First-principles data

Sc2ZnO4 (space group R3m) was studied in rigid-ion Morse (force field), where its Hill shear modulus equals 55.19 GPa, its Young's modulus (Voigt–Reuss–Hill average) equals 149.2 GPa, its C11 equals 276.9 GPa, its C12 equals 205.1 GPa, its C13 equals 91.11 GPa and its C33 equals 226.1 GPa.
Within DFT (LDA), Sr2Pd2Zn (space group C2/c) is found to have a theoretical bandgap of 0.0 eV.
Within DFT-PBEsol, L10 AuCu (space group P4/mmm) (+1% (001) biaxial strain) is found to have a unit-cell parameter a of 2.828 Å, a lattice parameter c of 3.618 Å, a ρ of 14.95 g/cm³, a mean nearest-neighbor separation of 2.697 Å, a shortest Au nearest-neighbour distance of 2.697 Å and a longest Au bond length in the first coordination shell of 2.828 Å. In experiments on unstrained AuCu (tetra-auricupride, P4/mmm), the density is 15.03 g/cm³. In experiments on unstrained AuCu (P4/mmm), a = 2.8, c = 3.67 Å (diffraction).
Within PET-OMAD-S (machine-learned potential), KNaO (space group F-43m) is found to have a V/N of 18 Å³/atom.
Within DFT-PBEsol, AlN (space group F-43m) is found to have a ρ of 3.248 g/cm³, a mean nearest-neighbor separation of 1.895 Å, a unit-cell parameter a of 4.376 Å and a mean bond length between the Al site and its 4 nearest neighbours of 1.895 Å. Measurements on AlN (F-43m) find a = 4.38 Å (zincblende, 298 K). Measurements on AlN (P63mc) find a density of 3.3 g/cm³ (ceramic, 99% purity).
Nb5Si3 (space group I4/mcm) (+1% (001) biaxial strain) was studied in DFT-PBE, where its density of states within about 0.4 eV of the Fermi energy equals 0.431 states/eV per atom.
CsCuCl3 (space group C2221) (+0.5% (001) biaxial strain) was studied in DFT-PBEsol, where its V/N equals 26 Å³/atom. In experiments on unstrained CsCuCl3 (P6122), the volume is 26.94 Å³/atom (diffraction).
TiSnSe4 (space group P2/m) was studied in rev-vdW-DF2 (remark: doubtful), where its unit-cell parameter a equals 5.946 Å.
Within DFT-r2SCAN, PbFCl-type BaFI (ε = -2.25% along [110], all other strain components zero) is found to have an electron effective mass m* of 0.47 m_e.
Within MACE-MPA-0 (machine-learned potential), Ni3Fe (space group C2/m) (+0.5% (001) biaxial strain) is found to have a ΔE vs. the undeformed cell of 0.489 meV atom⁻¹ and a mean in-plane stress (negative in compression) of 1.385 GPa.
NiCoB2 (space group P21/m) (-1.5% [100] uniaxial strain) was studied in revPBE, where its theoretical bandgap equals 0.0 eV.
Within PET-MAD-S 1.6 (machine-learned potential), NbMoN2 (space group P3m1) (at p = 8 GPa) is found to have a V/N of 12 Å³/atom.
Zr2WMo3N6 (space group P3m1) was studied in DFT-PBEsol, where its ΔEf equals -0.9 eV atom⁻¹.
Ir7Pt (space group Cmmm) (+1.2% (010) biaxial strain) was studied in PET-OMAD-S (machine-learned potential), where its V/N equals 14 Å³/atom.
Cu3Au-type Ni3Mn was studied in DFT-PBEsol, where its wavenumber of the lowest-lying optical phonon at the Brillouin zone centre (negative if imaginary) equals 221.2 cm^-1.
Pd2CdAl3 (space group Fmm2) was studied in DFT-PBEsol, where its density of states within about 0.2 eV of the Fermi energy equals 0.403 states/eV per atom.
Within DFT-PBEsol, NaCl-type HfC (ε = +1.5% along [001], all other strain components zero) is found to have a mean nearest-neighbor separation of 2.308 Å, a shortest Hf nearest-neighbour distance of 2.308 Å and a longest Hf bond length in the first coordination shell of 2.343 Å.
BiSb3Si4O14 (space group R-3m) was studied in MACE-MPA-0+D3(BJ) (machine-learned potential), where its ΔEf equals -2.1 eV atom⁻¹.
SnSi3O8 (space group C2/m) (+1.5% shear, axes [100] and [010]) was studied in HSE06@PBE, where its theoretical bandgap equals 5.0 eV.
Within GW (G₀W₀@LDA), rutile-type SiO2 (+4.5% shear, axes [001] and [110]) is found to have a theoretical bandgap of 8.2 eV. In experiments on unstrained SiO2 (P42/mnm), the optical gap is 8.75 eV (single crystal, 290 K, optical absorption threshold).
cubic SrTiO3 was studied in rev-vdW-DF2, where its electron effective mass m* equals 0.55 m_e. Measurements on SrTiO3 (Pm-3m) find an electron mass of 1.5 mₑ (a cyclotron mass, at a low temperature, by quantum oscillations, on electron-doped single crystals).
ZnPb3O4 (space group P4mm) (-0.5% [100] uniaxial strain) was studied in revPBE+D3(BJ), where its V/N equals 18 Å³/atom.
Fe2Mn (space group P-3m1) was studied in MEAM (force field) (remark: not the ground state), where its wavenumber of the lowest-lying optical phonon at the Brillouin zone centre (negative if imaginary) equals 88.53 cm^-1.
A sheet of InSc3SeTe5 (lattice fixed to that of BiSc3SeTe5) was studied in DFT-PBEsol (remark: doubtful), where its E_vac − EF equals 5.1 eV.